First-principles data

1. H$_{2}$HfTeO$_{6}$ (R$\bar{3}$): r2SCAN theoretical direct band gap 3.754 eV
2. L12 PdCu$_{3}$: LDA (remark: doubtful) avg. Fermi velocity v$_{F}$ 6.252 10⁵ m/s
3. Sr$_{6}$SnGeO$_{2}$ (Pmma), ordering with Pmma symmetry, 67% of pairs unlike: PBEsol energy relative to the ordered Imm2 structure -0.353 meV atom⁻¹
4. TaVRe (Imma): PBEsol ρ 15.09 g/cm^3, average nearest-neighbor distance ⟨d$_{NN}$⟩ 2.663 angstrom, a-axis length 5.029 angstrom, b-axis length 5.146 angstrom, lattice parameter c 7.113 angstrom, mean distance d$_{avg}$ of the 16 nearest atoms from the Ta site 3.005 angstrom
5. ScLuTa$_{2}$O$_{8}$ (P2): PBEsol (remark: doubtful) orientationally averaged effective hole mass (harmonic average) 2.066 m_e
6. NbReS4 (R3m), at 1.5 GPa: PBE+D3(BJ) theoretical band gap E$_{g}$ 0.00 eV; vs observed: NbReS4 (alloy, P-6m2): optical gap 1.03 eV (1 layer, FTIR absorption onset)
7. CaIn (Pm$\bar{3}$m), +1% uniaxial deformation along [111]: r2SCAN a-axis length 3.857 angstrom, ρ 4.483 g/cm^3, average nearest-neighbor distance ⟨d$_{NN}$⟩ 3.332 angstrom, min. In–1NN distance 3.332 angstrom, maximum first-shell bond length around indium 3.365 angstrom, average lateral strain -0.121 %; vs observed: unstrained CaIn (CsCl type, Pm-3m): a = 3.856 Å
8. HfVSe$_{2}$Te$_{2}$, sheet, uniaxial strain of +2% parallel to the shortest primitive vector: PBEsol (remark: doubtful) workfunction 5.25 eV
9. CoAuInBi (Pmn21), +3% shear strain between [001] and [010]: PBEsol electronic DOS in a window of about ±0.2 eV centered on the Fermi energy 0.612 states/eV per atom, energy relative to the unstrained structure 1.776 meV atom⁻¹, shearing stress 0.971 GPa
10. Mg3Tm (Pm-3m): PBEsol atomic volume 25.3 Å³/atom
11. Hg4SSe3 (Cm): PBE+D3 theoretical band gap E$_{g}$ 0.00 eV
12. Ba$_{2}$HfO$_{4}$ (I4/mmm): PBE atomic volume 17.1 Å³/atom
13. AlBN$_{2}$ (Pmc2$_{1}$), +2% uniaxial deformation along [100]: PBEsol energy relative to the unstrained structure 4.303 meV atom⁻¹, applied uniaxial stress (σ > 0 for tension) 8.599 GPa
14. TiNiCu (I4mm), +2% uniaxial deformation along [110]: PET-OMat-S (machine-learned potential) atomic volume 13.1 Å³/atom
15. Zr$_{2}$Al (I4/mcm): LDA electronic DOS in a window of about ±0.2 eV centered on the Fermi energy 1.099 states/eV per atom
16. NiAuSn2 (P-3m1): PET-OMat-S (machine-learned potential) atomic volume 20.2 Å³/atom